Calculated properties

ThCr2Si2-type KNi$_2$Se$_2$ [I4/mmm, no. 139]; SevenNet-l3i5 (machine-learned potential); average volume per atom: 20 Å3/atom; vs lab value: volume 20.49 Å³/atom (300 K, diffraction)
gallium niobium oxide GaNbO$_4$ [P$\bar{4}$m2, no. 115]; r2SCAN meta-GGA; average volume per atom: 10 Å3/atom; vs lab value: GaNbO4 (C2): volume 12.59 Å³/atom (diffraction)
GeTiO$_4$ [P312, no. 149], under biaxial strain of -1% in the (0001) plane; DFT (PBEsol); average volume per atom: 21 Å3/atom
SrSc2TiO6 [R32]; BLYP; average volume per atom: 13 Å3/atom
rock-salt ScN, under biaxial strain of +0.8% in the (001) plane; SCAN; average volume per atom: 12 Å3/atom; vs lab value: unstrained ScN (Fm-3m): volume 11.46 Å³/atom (diffraction)
Sr2RuSnO6 [I4/m], +0.5% biaxial strain in the (100) plane; MACE-MPA-0 (machine-learned potential) (remark: not the ground state); average volume per atom: 13 Å3/atom
VSnS4 [Cmmm], at 3 GPa; DFT (PBEsol); average volume per atom: 20 Å3/atom
Zr$_3$Si$_3$N$_8$ [P$\bar{6}$, no. 174]; DFT (PBE); average volume per atom: 14 Å3/atom
titanium iridium nickel silicide TiIrNi$_2$Si$_4$ [Pm, no. 6]; DFT (PBEsol); average volume per atom: 13 Å3/atom
ruthenium cobalt nickel silicide RuCo$_2$NiSi$_8$ [C2/m, no. 12], pressurized to 9 GPa; DFT (PBEsol); average volume per atom: 13 Å3/atom
tantalum niobium phosphide TaNb$_3$P$_4$ [P1, no. 1], ordered C2 structure; r2SCAN meta-GGA; average volume per atom: 16 Å3/atom
Pb2GeSn [P3m1]; r2SCAN meta-GGA; average volume per atom: 35 Å3/atom
cubic perovskite SnPbO$_3$, relaxed from Pmmm; DFT (PBEsol); average volume per atom: 14 Å3/atom; vs lab value: SnPbO3 (Fd-3m): volume 15.39 Å³/atom (diffraction)
Mo$_2$Se$_3$Te [Pmm2, no. 25], under biaxial strain of -2.25% in the (010) plane; MACE-MPA-0+D3(BJ) (machine-learned potential); average volume per atom: 21 Å3/atom
sodium lanthanum hafnium oxide NaLaHf$_2$O$_6$ [I$\bar{4}$2m, no. 121], under biaxial strain of -1% in the (110) plane; SevenNet-0 (machine-learned potential); average volume per atom: 13 Å3/atom
rhombohedral Al4C3 [R-3m], +3% uniaxial strain along [0001]; MACE-MPA-0 (machine-learned potential); average volume per atom: 12 Å3/atom; vs lab value: unstrained Al4C3 (R-3m): volume 11.42 Å³/atom (diffraction)
epsilon-Fe, pressurized to 6 GPa; r2SCAN meta-GGA; average volume per atom: 10 Å3/atom; vs lab value: Fe (Im-3m) at ambient pressure: volume 11.84 Å³/atom (diffraction)
scandium indium nitride ScInN$_2$ [C2, no. 5]; DFT (PBE); average volume per atom: 12 Å3/atom
Cd4ZnSe5 [I-4m2]; r2SCAN meta-GGA; average volume per atom: 28 Å3/atom
SnZrTi2O8 [Pmm2], at 3 GPa; rigid-ion Morse (force field); average volume per atom: 11 Å3/atom
indium gallium phosphide In$_2$GaP$_3$ [I$\bar{4}$m2, no. 119]; DFT (PBEsol); average volume per atom: 24 Å3/atom
wurtzite CdTe [P6$_3$mc, no. 186], +0.5% uniaxial deformation along [1$\bar{1}$00]; Stillinger-Weber (force field); average volume per atom: 35 Å3/atom; vs lab value: unstrained CdTe (F-43m): volume 34.01 Å³/atom (diffraction)
hafnium zirconium oxide HfZr$_3$O$_8$ [Amm2, no. 38], under biaxial strain of -1% in the (001) plane; DFT (PBE); average volume per atom: 11 Å3/atom
MoNiCuAl [Pmmm], +1% biaxial strain in the (001) plane; DFT (PBEsol); average volume per atom: 13 Å3/atom